First-principles data

According to DFT (PBEsol), B1 AgBr has a longitudinal sound velocity of 3.12 km/s, a vT of 1.24 km/s and a Debye temperature of 144 K. Experimentally, AgBr (Fm-3m) has a longitudinal speed of sound of 3.06 km/s (low temperature, LA phonon velocity near zone centre) and a Debye temperature of 150 K.

At the SCAN level, tetradymite-type Sb2Te2Se in R-3m shows a longitudinal sound velocity of 2.75 km/s, a vT of 1.62 km/s and a Debye temperature of 158 K.

At the revPBE+D3 level, B2 PdIn shows a longitudinal sound velocity of 4.20 km/s, a vT of 1.90 km/s and a Debye temperature of 241 K.

At the DFT (r2SCAN) level, DyCuGe in P63mc shows a longitudinal sound velocity of 4.45 km/s.

According to DFT (PBEsol), AuIn2 in Fm-3m has a longitudinal sound velocity of 3.09 km/s, a vT of 1.46 km/s and a Debye temperature of 171 K. Experiment gives it a Debye temperature of 187 K.

According to DFT (PBEsol), CsH2PO4 in P21/m has a longitudinal sound velocity of 3.39 km/s, a vT of 1.77 km/s and a Debye temperature of 223 K.

At the optB88-vdW level, scheelite CaWO4 shows a longitudinal sound velocity of 4.66 km/s, a vT of 2.46 km/s and a Debye temperature of 345 K. In experiments on it, the longitudinal speed of sound is 4.616 km/s (tetragonal, 293 K, Hill average of measured adiabatic single-crystal elastic constants), the transverse speed of sound is 2.466 km/s (tetragonal, 293 K, Hill average of single-crystal elastic constants) and the Debye temperature is 348.1 K (tetragonal, 295 K, from elastic constants, Hill average of single-crystal elastic constants).

At the rev-vdW-DF2 level, In4Se3 in Pnnm, no. 58 shows a longitudinal sound velocity of 3.01 km/s, a vT of 1.68 km/s and a Debye temperature of 180 K. Experiment gives In4Se3 (Pnnm) a longitudinal speed of sound of 3.15 km/s (polycrystal, ultrasonic measurement), a transverse speed of sound of 1.81 km/s (polycrystal, ultrasonic measurement) and a Debye temperature of 198 K (from elastic constants, ultrasonic pulse-echo).

According to PBE+U, tetragonal SrMoO4 has a longitudinal sound velocity of 4.80 km/s, a vT of 2.61 km/s and a Debye temperature of 349 K. Measurements on it find a longitudinal speed of sound of 5.079 km/s (Hill average from single-crystal elastic constants, ultrasonic pulse), a transverse speed of sound of 2.83 km/s (298 K, Hill average from single-crystal elastic constants, ultrasonic pulse) and a Debye temperature of 252 K (scheelite, from elastic constants).

At the revTPSS level, V2CAs in P63/mmc, no. 194 shows a longitudinal sound velocity of 7.55 km/s, a vT of 4.34 km/s and a Debye temperature of 627 K. When it is measured, the Debye temperature is 444 K (211 MAX phase, calorimetric).

According to LAK, AuBe5-type ZrNi5 has a longitudinal sound velocity of 6.01 km/s, a vT of 3.37 km/s and a Debye temperature of 474 K. In experiments on it, the Debye temperature is 485 K (AuBe5 type).

According to LAK, YbB6 in Pm-3m has a longitudinal sound velocity of 7.00 km/s, a vT of 3.98 km/s and a Debye temperature of 559 K. As measured, YbB6 (Pm-3m) has a Debye temperature of 450 K (diffraction, x-ray).